DFT results

Within PBEsol, Mo2Ta [I4/mmm] is found to have a ρ_ph(300 K) along the most conductive axis of 3.71 micro-ohm cm, an electrical resistivity anisotropy ratio (max/min) of 1.19 and a line resistivity at 8 nm linewidth and 300 K (square cross-section) of 15.3 micro-ohm cm. La2PI2 [P-3m1] was studied in r2SCAN, where its ρ_ph(300 K) along the most conductive axis equals 36.90 micro-ohm cm. Within PBEsol, GaBeZr [P-6m2] is found to have a ρ_ph(300 K) along the most conductive axis of 17.90 micro-ohm cm, an electrical resistivity anisotropy ratio (max/min) of 1.48, an electron-phonon resistivity at 77 K in the Ziman approximation of 3.20 micro-ohm cm, a phonon-limited TCR at 300 K of 0.382 % per K, a Drude scattering time τ at 300 K of 11.2 fs and a ħω_p (PBEsol) of 4.38 eV. Au2ScYSi2 [P-6m2] was studied in PBEsol, where its ρ_ph(300 K) along the most conductive axis equals 34.04 micro-ohm cm, its electrical resistivity anisotropy ratio (max/min) equals 2.50 and its line resistivity at 8 nm linewidth and 300 K (square cross-section) equals 94.4 micro-ohm cm. ScSbTe [P4/nmm] was studied in r2SCAN, where its ρ_ph(300 K) along the most conductive axis equals 15.36 micro-ohm cm, its electrical resistivity anisotropy ratio (max/min) equals 14.78, its ρ_ph(77 K) from Ziman's formula with r2SCAN equals 3.86 micro-ohm cm, its temperature coefficient of resistivity (TCR) due to electron-phonon scattering at 300 K, calculated with r2SCAN equals 0.35 % per K, its Drude relaxation time at 300 K (r2SCAN) equals 13.2 fs and its intraband plasma energy at the r2SCAN level equals 4.08 eV. In5RhYb [P4/mmm] was studied in r2SCAN, where its ρ_ph(300 K) along the most conductive axis equals 11.71 micro-ohm cm. Within r2SCAN, Zr3O [R-3c] is found to have a ρ_ph(300 K) along the most conductive axis of 35.82 micro-ohm cm. PdTe [R-3m] was studied in PBEsol, where its ρ_ph(300 K) along the most conductive axis equals 16.30 micro-ohm cm, its electrical resistivity anisotropy ratio (max/min) equals 1.87, its electron-phonon resistivity at 77 K in the Ziman approximation equals 4.25 micro-ohm cm, its phonon-limited TCR at 300 K equals 0.342 % per K, its Drude scattering time τ at 300 K equals 6.2 fs and its ħω_p (PBEsol) equals 6.39 eV. Os2NaSi2 [I4/mmm] was studied in PBEsol, where its ρ_ph(300 K) along the most conductive axis equals 13.12 micro-ohm cm, its electrical resistivity anisotropy ratio (max/min) equals 9.38, its electron-phonon resistivity at 77 K in the Ziman approximation equals 2.83 micro-ohm cm, its phonon-limited TCR at 300 K equals 0.38 % per K, its Drude scattering time τ at 300 K equals 16.5 fs and its ħω_p (PBEsol) equals 3.99 eV. LaLiSb2 [P4/nmm] was studied in PBEsol, where its ρ_ph(300 K) along the most conductive axis equals 20.56 micro-ohm cm, its electrical resistivity anisotropy ratio (max/min) equals 16.05 and its line resistivity at 8 nm linewidth and 300 K (square cross-section) equals 43.2 micro-ohm cm. Within r2SCAN, indium bismuthide (InBi) [P4/nmm] is found to have a ρ_ph(300 K) along the most conductive axis of 40.64 micro-ohm cm. anti-NiAs-type niobium nitride was studied in PBEsol, where its ρ_ph(300 K) along the most conductive axis equals 12.62 micro-ohm cm, its electrical resistivity anisotropy ratio (max/min) equals 1.25, its electron-phonon resistivity at 77 K in the Ziman approximation equals 1.00 micro-ohm cm, its phonon-limited TCR at 300 K equals 0.45 % per K, its Drude scattering time τ at 300 K equals 27.5 fs and its ħω_p (PBEsol) equals 3.49 eV. As measured, NbN (Fm-3m) has a plasma energy of 7.17 eV (film, 295 K, Drude-Lorentz fit to published optical spectra). Within r2SCAN, Sn2AuNi [P-3m1] is found to have a ρ_ph(300 K) along the most conductive axis of 8.94 micro-ohm cm, an electrical resistivity anisotropy ratio (max/min) of 2.35, a ρ_ph(77 K) from Ziman's formula with r2SCAN of 2.14 micro-ohm cm, a temperature coefficient of resistivity (TCR) due to electron-phonon scattering at 300 K, calculated with r2SCAN of 0.35 % per K, a Drude relaxation time at 300 K (r2SCAN) of 10.8 fs and an intraband plasma energy at the r2SCAN level of 6.41 eV. Within r2SCAN, NbPbS2 [P-6m2] is found to have a ρ_ph(300 K) along the most conductive axis of 16.48 micro-ohm cm, an electrical resistivity anisotropy ratio (max/min) of 3.15, a ρ_ph(77 K) from Ziman's formula with r2SCAN of 3.78 micro-ohm cm, a temperature coefficient of resistivity (TCR) due to electron-phonon scattering at 300 K, calculated with r2SCAN of 0.37 % per K, a Drude relaxation time at 300 K (r2SCAN) of 12.9 fs and an intraband plasma energy at the r2SCAN level of 4.22 eV. Within r2SCAN, Cu4RbPoS2 [P4/mmm] is found to have a ρ_ph(300 K) along the most conductive axis of 38.14 micro-ohm cm, an electrical resistivity anisotropy ratio (max/min) of 21.99, a ρ_ph(77 K) from Ziman's formula with r2SCAN of 12.46 micro-ohm cm, a temperature coefficient of resistivity (TCR) due to electron-phonon scattering at 300 K, calculated with r2SCAN of 0.34 % per K, a Drude relaxation time at 300 K (r2SCAN) of 10.4 fs and an intraband plasma energy at the r2SCAN level of 2.90 eV. Rb6CdP [P3m1] was studied in r2SCAN, where its ρ_ph(300 K) along the most conductive axis equals 5.48 micro-ohm cm, its electrical resistivity anisotropy ratio (max/min) equals 16.80, its ρ_ph(77 K) from Ziman's formula with r2SCAN equals 1.82 micro-ohm cm, its temperature coefficient of resistivity (TCR) due to electron-phonon scattering at 300 K, calculated with r2SCAN equals 0.34 % per K, its Drude relaxation time at 300 K (r2SCAN) equals 68.2 fs and its intraband plasma energy at the r2SCAN level equals 3.00 eV.